Ag<sub>3</sub>Cd<sub>2</sub>CuGe<sub>2</sub>S<sub>4</sub>Se<sub>4</sub> [C2]; HSE06 hybrid DFT; density 5.189 g/cm³; mean distance to the nearest neighbour 2.378 Å; lattice constant a 8.220 Å; lattice constant b 11.62 Å; lattice constant c 8.054 Å; β of the conventional cell 90.28 °
SiCO4 [P1]; GGA-PBEsol; electron effective mass 0.62 electron masses
C<sub>7</sub>Nb<sub>3</sub>TaTi<sub>3</sub> [R3m]; PET-OMat-S (machine-learned potential); elastic constant C44 189.8 GPa; Poisson's ratio (Hill average) 0.241
HK<sub>3</sub>O<sub>8</sub>Se<sub>2</sub> [C2/m]; MACE-MPA-0 (machine-learned potential); formation energy -1.42 eV per atom
CoIrZr<sub>2</sub> [Cmcm]; MACE-MPA-0 (machine-learned potential); shear modulus (Hill average) 44.44 GPa; Young's modulus (Hill average) 120.8 GPa; Poisson's ratio (Hill average) 0.359; longitudinal speed of sound in a polycrystal 4.462 km/s; transverse speed of sound in a polycrystal 2.090 km/s; elastic Debye temperature 268.9 K
CuZn3Ga [Cmcm]; HSE06 hybrid DFT (remark: doubtful: it includes the strain energy of another functional's geometry); formation energy -0.03 eV per atom
Hf3N4 [C2/m], (001) surface, 16.2 Å film; HSE06 hybrid DFT; computed band gap 2.01 eV; vs measured: bulk Hf3N4 (I-43d): band gap 2.05 eV (soft X-ray absorption and emission spectroscopy)
CdGePAs [Cc], (010) surface, 12.4 Å film; HSE06 hybrid DFT; ionization energy 5.60 eV